Simulation summary

- Pb2V2O5(SeO3)2 in P-1: vdW-DF2 cell parameter a 7.041 Å, unit cell dimension b 7.383 Å, unit cell dimension c 10.185 Å, α 97.04 deg, angle between the a and c axes 92.64 deg, unit-cell parameter γ 94.88 deg
- C15 YIr2 in Fd-3m, cubic: PBE+D3 cell parameter a 7.512 Å; vs experiment: a = 7.524 Å (C15 Cu2Mg type)
- perovskite KNiF3: HSE06+D3 cell parameter a 3.993 Å; vs experiment: a = 4.012 Å (cubic perovskite, X-ray diffraction)
- CsTa3O6(SeO3)2 in P-3m1, trigonal: r²SCAN+D4 cell parameter a 5.543 Å, unit cell dimension c 10.528 Å; vs experiment: a = 5.515, c = 10.571 Å (293 K, diffraction)
- Cu2ZnSnSe4 in I-42m, tetragonal: MS2 cell parameter a 5.684 Å, unit cell dimension c 11.384 Å; vs experiment: a = 5.688, c = 11.341 Å (stannite, 300 K)
- zinc-blende CdSe in F-43m: DFT (PBE) cell parameter a 6.196 Å; vs experiment: a = 6.078 Å (zincblende, 300 K)
- chalcopyrite ZnGeAs2 in I-42d: revPBE cell parameter a 5.796 Å, unit cell dimension c 11.438 Å; vs experiment: a = 5.672, c = 11.153 Å (chalcopyrite, 298 K)
- rock-salt EuSe in Fm-3m, cubic: revPBE cell parameter a 6.186 Å; vs experiment: a = 6.191 Å
- orthorhombic BeSiN2 in Pna21, orthorhombic: r²SCAN+D4 cell parameter a 4.957 Å, unit cell dimension b 5.724 Å, unit cell dimension c 4.659 Å; vs experiment: a = 2.869, c = 4.668 Å (mean value; basic cell, superstructure ignored, on the paper's own axes)
- wurtzite AlN in P63mc, hexagonal: HSE06 hybrid DFT cell parameter a 3.105 Å, unit cell dimension c 4.967 Å; vs experiment: a = 3.112 Å (wurtzite, 300 K)
- alpha-SrAl2O4: MS2 cell parameter a 5.162 Å, unit cell dimension b 8.797 Å, unit cell dimension c 8.437 Å, angle between the a and c axes 93.51 deg; vs experiment: a = 8.444, b = 8.822, c = 5.16 Å (298 K, powder diffraction, on the paper's own axes)
- pyrochlore Y2Ti2O7 in Fd-3m, cubic: HSE06 hybrid DFT cell parameter a 10.067 Å; vs experiment: a = 10.095 Å (pyrochlore, X-ray diffraction)
- pyrochlore AgSbO3: r2SCAN meta-GGA cell parameter a 10.285 Å; vs experiment: a = 10.32 Å (pyrochlore type, X-ray powder diffraction)
- monazite-type SrSeO4: optB86b-vdW cell parameter a 6.882 Å, unit cell dimension b 7.368 Å, unit cell dimension c 8.684 Å, angle between the a and c axes 127.12 deg; vs experiment: b = 7.34 Å (single crystal, single-crystal X-ray diffraction, on the paper's own axes)
- eulytine (Bi4Si3O12): AM05 cell parameter a 10.345 Å; vs experiment: a = 10.3 Å (eulytite, neutron diffraction)
- tetragonal Cd3P2: MS2 cell parameter a 8.749 Å, unit cell dimension c 12.265 Å; vs experiment: a = 8.746 Å (tetragonal, 300 K)